At the r²SCAN level, monoclinic Li2CuF4 (P21/c) (remark: doubtful) shows an electron effective mass m* of 6.42 mₑ.
According to GGA-PBE, K2TlSbBr6 (Fm-3m) has a volume per atom of 42.8 Å³ per atom.
In experiments on unstrained VPt3 (I4/mmm), the volume is 14.36 Å³/atom (diffraction). According to GGA-PBEsol, TiAl3-type VPt3 (-3% uniaxial strain along [110]) has a volume per atom of 14.2 Å³ per atom.
According to GGA-PBE, cubic ordered Ba0.5Sr0.5Hf0.5Zr0.5O3 (F-43m) (on the lattice of BaSrHfTiO6) has an electron effective mass m* of 0.47 mₑ.
At the GGA-PBEsol level, a freestanding sheet of ordered Ge0.5Sn0.5S2 shows a valence band maximum below the vacuum level of 6.48 eV.
According to RPBE+D3, monoclinic Hg2ZnTe3 (C2) (+1% biaxial strain in the (001) plane) has a calculated min. direct gap of 0.926 eV.
At the rev-vdW-DF2 level, orthorhombic ordered In0.5Ga0.5As0.5Sb0.5 (Pmm2) (remark: without LO-TO splitting) shows a highest-frequency Γ mode without LO–TO splitting of 232 cm^-1.
Experimentally, unstrained CoFe2O4 (inverse spinel, Fd-3m) has a saturation moment per atom of 0.529 μB (extrapolated to 0 K). At the GGA-PBEsol level, CoFe2O4 (Fd-3m) (+1.5% biaxial strain in the (001) plane) shows a magnetization M of 0.71 μB per atom.
Experimentally, SnO2 (rutile, P42/mnm) has an electron mass of 0.24 m_e. At the mBJ level, SnO2 (P6222) shows an electron effective mass m* of 0.45 mₑ.
According to revPBE, a freestanding sheet of ordered AlSe0.5S0.5 (+2% biaxial strain in its plane) (remark: without LO-TO splitting) has a highest-frequency Γ mode without LO–TO splitting of 450 cm^-1.
At the HSE level, cubic TiGe (F-43m) (on the lattice of SnGe) shows a calculated band gap Eg of 0.89 eV.
At the PBE+D3(BJ) level, monoclinic VPt2Se4Te2 (C2/m) (-0.8% uniaxial strain along [010]) shows an a of 6.659 Å, a length of lattice vector b of 11.10 Å, a unit cell dimension c of 5.258 Å, a ρ of 8.658 g/cc, a mean NN distance of 2.553 Å and a minimum first-shell coordination distance d_min of Se of 2.513 Å.
According to GGA-PBE, hexagonal ordered Ge1.5Sn1.5N4 (P-6) (at 10 GPa) has a volume per atom of 13.4 Å³ per atom.
At the LDA level, tetragonal WS3 (tungsten(VI) sulfide) (P-421m) shows a D(E) averaged from about 0.4 eV below to about 0.4 eV above EF of 0.607 states/eV per atom.
According to PBEsol+D3, orthorhombic ordered Ge0.5Si0.5O2 (Cmmm) (-2.4% uniaxial strain along [100]) has a calculated min. direct gap of 2.598 eV.
At the GGA-PBEsol level, CaBe2Ge2-type SrPt2As2 (remark: doubtful: the k-mesh, or the interpolation on it, may be too coarse) shows a D(E) averaged from about 0.2 eV below to about 0.2 eV above EF of 0.625 states/eV per atom.
According to GGA-PBEsol, MgCdZn6O8 (Cm) (+0.5% biaxial strain in the (001) plane) has a d_max from Cd to its first coordination shell of 2.170 Å and a perpendicular strain ε⊥ along the (001) normal of -0.584 %.
At the HSE level, orthorhombic ordered Ba0.5Sr0.5ZrO3 (Amm2) (+2.4% uniaxial strain along [001], other dimensions held) shows a calculated band gap Eg of 4.78 eV.
At the GGA-PBEsol level, rhombohedral Co3PdSi4 (R3) shows a volume per atom of 11.4 Å³ per atom.
At the GGA-PBE level, hexagonal ZrTaN2 (P-6m2) shows a volume per atom of 13.3 Å³ per atom.
According to WC, cubic Hg2O (dimercury oxide) (Pn-3m) (on the lattice of Ag2O) (remark: without LO-TO splitting) has a highest-frequency Γ mode without LO–TO splitting of 563 cm^-1.
At the MACE-MPA-0 (machine-learned potential) level, trigonal GeTiCSn (P3m1) (remark: doubtful: it relaxed to a cell whose proportions differ from the given one's by over 8%) shows an E_form of 0.39 eV per atom.
According to PET-OMAD-S (machine-learned potential), hexagonal ordered W0.25Mo0.75C (P63/mmc) (-2.4% biaxial strain in the (0001) plane) has a total energy per atom referenced to zero strain of 25.91 meV atom⁻¹ and an avg. in-plane stress (+ = tension) of -17.63 GPa.
At the r²SCAN level, orthorhombic Al3NAs2 (Imm2) shows a ρ of 3.814 g/cc, a mean NN distance of 2.097 Å, an a of 3.692 Å, a length of lattice vector b of 11.22 Å, a unit cell dimension c of 5.146 Å and an average Al-site bond length (first coordination sphere) of 1.988 Å.
According to GGA-PBEsol, a sheet of TiMoSeTe3 (remark: doubtful) has an electron work function of 5.12 eV.
At the PBE+D3(BJ) level, orthorhombic SiSe2 (silicon(IV) selenide) (Ibam) (-3.6% uniaxial strain along [001], other dimensions held) shows an electron effective mass m* of 0.54 mₑ.
In the lab, Bi (R-3m) shows a volume of 35.38 Å³/atom (diffraction). According to r²SCAN, simple cubic elemental bismuth has a volume per atom of 34.5 Å³ per atom.
At the LDA level, Be2SnSiN4 (Aem2) shows a harmonic average of the effective mass of holes over crystal directions of 0.922 mₑ and an energy relative to the I-4 ordering of 48.83 meV atom⁻¹.
According to AM05, NbZrTi2O8 (I-4m2) has a magnetization M of 0.02 μB per atom.
According to GGA-PBE, monoclinic SnGeSi4 (Cm) (remark: doubtful: it includes the strain energy of another functional's geometry) has an E_form of 0.17 eV per atom.
At the PBE+D3(BJ) level, Nb2S2TeSe (R3m) (+1.5% biaxial strain in the (0001) plane) (remark: doubtful) shows a total energy per atom referenced to zero strain of 5.432 meV atom⁻¹.
At the GGA-PBE level, Li8VO6 (R-3) shows a magnetization M of 0.07 μB per atom.